Computed values

Task: estimate the GGA-PBE result for CsCaBr2I [#51] (remark: without LO-TO splitting).
Answer: highest phonon wavenumber at q = 0 (without LO–TO splitting) 184 cm^-1

Q: What does MACE-MPA-0 (machine-learned potential) give for Pb2RuNbO6 [#87]?
A: The wavenumber of the lowest-lying optical phonon at the Brillouin zone centre (negative if imaginary) is -51.07 cm^-1.

Task: estimate the PET-OMat-S (machine-learned potential) result for PtFe [#221] (remark: not the ground state).
Answer: single-crystal elastic constant C11 72.15 GPa, single-crystal elastic constant C12 236.0 GPa and single-crystal elastic constant C44 98.31 GPa

Task: estimate the GGA-PBEsol result for Hf3As2S3 [#189] (on the lattice of Hf3P2S3).
Answer: mean nearest-neighbour distance 2.522 Å and mean bond length between the As site and its 6 nearest neighbours 2.775 Å

Task: estimate the WC result for Sr2ScNbO6 [#123] (remark: doubtful: it includes the strain energy of another functional's geometry).
Answer: relative energy vs. Amm2 ordering 0.671 meV per atom

Q: What does SCAN give for VMoSi4 [#12] (remark: doubtful: it includes the strain energy of another functional's geometry)?
A: The formation enthalpy is -0.4 eV atom⁻¹.

Q: What does GGA-PBEsol give for CrFeCuIn [#99] (remark: not the ground state)?
A: The unit cell dimension a is 3.115 Å, the unit-cell edge length c is 5.791 Å, the density ρ is 8.457 g/cm^3, the mean nearest-neighbour distance is 2.558 Å, the d_min(Cu–first shell) is 2.519 Å and the longest center-to-vertex distance in the Cu coordination polyhedron is 3.115 Å.

Task: estimate the GGA-PBE result for Fe3Rh20B6 [#225].
Answer: unit cell dimension a 11.30 Å

Q: What does r²SCAN give for GaIn3O6 [R-3]?
A: The V/N is 12 Å3/atom.

Q: What does GGA-PBE give for ZrMoO2 [#174]?
A: The DOS within ~0.4 eV of EF is 0.656 states/eV per atom.

Task: estimate the DFT-LDA result for TaVS5 [#25] (at 3 GPa).
Answer: longest center-to-vertex distance in the V coordination polyhedron 2.500 Å and volume change -2.988 %

When TiN (Fm-3m) is measured, the density is 5.4 g/cm³ (cubic (fcc)) and a = 4.246 Å (298 K, powder XRD).
Task: estimate the GGA-PBEsol result for rock-salt titanium nitride [#225].
Answer: density ρ 5.531 g/cm^3, mean nearest-neighbour distance 2.102 Å, unit cell dimension a 4.204 Å and mean bond length between the Ti site and its 6 nearest neighbours 2.102 Å

Task: estimate the r²SCAN result for ScBiO4 [I-4] (remark: doubtful).
Answer: hole effective mass (harmonic mean over directions) 8.273 m_e

Task: estimate the PET-OMAD-S+D3(BJ) (machine-learned potential) result for SnSSe [#8] (+2.4% biaxial strain in the (100) plane, other dimensions held).
Answer: energy relative to the unstrained structure 9.412 meV per atom and mean in-plane stress σ∥ (positive = tensile) 2.635 GPa

Task: estimate the PBE+D3(BJ) result for Hf2ZrS6 [#164] (+1.5% shear strain between [11-20] and [1-100]).
Answer: calculated Eg (direct) 1.371 eV

Task: estimate the HSE06@PBE result for Pb2ZrSnO6 [#99].
Answer: calculated Eg (direct) 3.711 eV